First-principles data

| compound | symmetry | functional | calculated least direct gap [eV] | calculated band gap with spin-orbit coupling [eV] | calculated least direct gap with spin-orbit coupling [eV] | lab value |
|---|---|---|---|---|---|---|
| K2Cd3SnP4 | #8 | HSE06 hybrid DFT | 0.14 | 0.14 | 0.14 | - |
| TaSbO4 | #52 | HSE06 hybrid DFT | 4.19 | 4.13 | 4.14 | TaSbO4 (phase not stated): band gap 3.7 eV (powder); TaSbO4 (Pna21): band gap 3.7 eV (powder, diffuse reflectance) |